vdW-DF2 gives a substitutional In impurity at the Au site (5-fold site) in Ga4AgAu3Sr2 (space group C222) (1-in-9 replacement) a substitution energy of 1.0 eV.
SCAN+rVV10 predicts that the (110) surface of MoIr (space group P4/mmm) (5.8 Å film) has a surface energy of 3.9 J/m2.
PBEsol predicts that Cu2AuPd5 (space group I4/mmm) has a density of states within about 0.4 eV of the Fermi level of 0.891 states/eV per atom.
HSE06 gives P substituting for Te in a sheet of GeTiTe3 (1 in 24) (remark: doubtful: the cells may be in different spin or electronic states, so their differences needn't come from the stated change) a work function of 4.5 eV.
PBEsol predicts that the (10-10) surface of IrRh2Pt (space group R-3m) (7.8 Å film) has a surface energy of 2.7 J/m2.
LDA+U gives a substitutional Ti impurity at the Fe site in tavorite-type FeSO4F (space group C2/c) (1-in-4 replacement) (remark: not the ground state) a net spin moment of the cell of 14 μB and a largest spin moment on one atom of 4.094 μB.
WC predicts that a substitutional Cd impurity at the Ag site in Al7Ag (space group Fm-3m) (1-in-4 replacement) (remark: doubtful: it includes the strain energy of another functional's geometry) has a substitution energy of 0.3 eV.
HSE06 predicts that a neutral Ca vacancy (7-fold site) in Al4Ca5 (space group C2/m) (calculated in a cell of 36 atoms) has a density of states within about 0.4 eV of the Fermi level of 0.571 states/eV per atom.
AK13 gives ZnY6GeN8 (space group P-42m) a calculated widest gap near the Fermi level of 1.415 eV and a calculated gap between filled and empty levels of 1.415 eV.
GW (G0W0 from r²SCAN) gives InSc4YN6 (space group P-3m1) a calculated widest gap near the Fermi level of 1.141 eV and a calculated gap between filled and empty levels of 1.141 eV.
PBEsol gives RuLiO3 (space group R3c) a lattice constant a of 4.993 Å, a lattice constant c of 13.13 Å, a density of 5.484 g/cm³, a mean distance to the nearest neighbour of 1.912 Å and a shortest distance between two atoms of 1.911 Å.
PET-OMat-S (machine-learned potential) gives Ni4CoFe (space group P3m1) a shear modulus (Hill average) of 75.81 GPa, a Young's modulus (Hill average) of 199.2 GPa, an elastic constant C11 of 317.9 GPa, an elastic constant C12 of 134.0 GPa, an elastic constant C13 of 89.87 GPa and an elastic constant C33 of 338.4 GPa.
r²SCAN+rVV10 gives the neutral H interstitial in Sn2Te3 (space group R-3m) (35-atom supercell, Sn-rich conditions) a formation energy of 0.7 eV.
LDA gives ordered In0.125Ga0.625Al0.25As (space group C2) (remark: doubtful: it includes the strain energy of another functional's geometry) an energy of mixing from In3AlAs4 and Ga3AlAs4 in the I-42m structure of 6.399 meV/atom.
r²SCAN+D3(BJ)-ATM predicts that a substitutional S impurity at the Se site in a sheet of Ta2BSe2 (1-in-14 replacement) has a density of states within about 0.4 eV of the Fermi level of 0.304 states/eV per atom.
HSE06 predicts that MnScCsBr6 (space group P312) has a largest spin moment on one atom of 4.670 μB.
LDA predicts that the (11-20) surface plane of 4H-Ag (space group P63/mmc) (5.7 Å thin film) (remark: doubtful) has a density of states within about 0.2 eV of the Fermi level of 0.445 states/eV per atom.
r²SCAN+SOC gives TiHf5CN5 (space group Pm) a density of states within about 0.4 eV of the Fermi level of 0.302 states/eV per atom.
HSE06 predicts that the (100) surface plane of RhRuSrP2 (space group I-4m2) (5.9 Å thin film) has a density of states within about 0.2 eV of the Fermi level of 0.458 states/eV per atom.
r2SCAN predicts that the (001) surface plane of Zn2Cu2Au2Pd (space group C2/m) (18.8 Å thin film) has a density of states within about 0.2 eV of the Fermi level of 0.267 states/eV per atom.
LDA gives Cd3PbSSeTe2 (space group Fmmm) a density of states within about 0.4 eV of the Fermi level of 0.261 states/eV per atom.
PBEsol gives NaRbS (space group P4/nmm) a volume of 27 Å³/atom. Experiment gives it a volume of 27.78 Å³/atom (diffraction).
HSE06 gives the (010) surface of Hf2S3 (space group C2/m) (10.6 Å film) a calculated band gap of 0.0 eV.
HSE06 gives the (11-20) surface of AgInSeTe (space group R3m) (6.7 Å film) a calculated band gap of 1.2 eV.
HSE06+D3(BJ) gives AlTe (space group C2/m) a calculated band gap of 1.3 eV.
PBEsol predicts that the (110) surface plane of CdCaBaAs2 (space group Cmc21) (8.6 Å thin film) has a calculated smallest direct gap of 0.885 eV.
rev-vdW-DF2 gives ordered PbSnTe1.5Se0.5 (space group Cm) a volume of 32 Å³/atom.
LDA predicts that CsTlO2 (space group C2/m) has a calculated band gap of 1.1 eV.
PET-MAD-S 1.6 (machine-learned potential) gives the (100) surface of Ti4MoN4 (space group I4/m) (9.9 Å film) a surface energy of 2.5 J/m2.
HSE06 predicts that Hg3AsS4Br (space group P63mc) (remark: doubtful: it relaxed to a cell whose proportions differ from the given one's by over 8%) has a calculated widest gap near the Fermi level of 2.539 eV and a calculated gap between filled and empty levels of 2.539 eV. Experiment gives it an optical gap of 2.43 eV (taken as an indirect gap, at room temperature, from a Tauc plot of absorption, on a single crystal).
WC gives a substitutional Zn impurity at the Co site in Hg2CuTi-type CoMn2Ge (25% Zn substitution) (remark: doubtful) a density of states within about 0.4 eV of the Fermi level of 0.863 states/eV per atom, a spin polarisation near the Fermi level of 38.08 %, a net spin moment of the cell of 11.7 μB and a largest spin moment on one atom of 2.647 μB.
PBEsol predicts that a substitutional Br impurity at the I site (site 2 of 2) in RuGd7I12 (space group R-3) (4.17% Br substitution) (remark: doubtful) has a net spin moment of the cell of 100.8 μB and a largest spin moment on one atom of 6.987 μB.